Simulation summary

At the DFT-PBEsol level, CrB-type molybdenum monoboride shows a ΔHf of -0.56 eV/atom. As measured, MoB (I41/amd) has a formation enthalpy of -104 kJ/mol (at 298 K).
According to DFT-r2SCAN, tetragonal Mg3Sc12Zr (#123) has an electronic density of states near the Fermi level (within about 0.4 eV) of 1.461 states/eV per atom.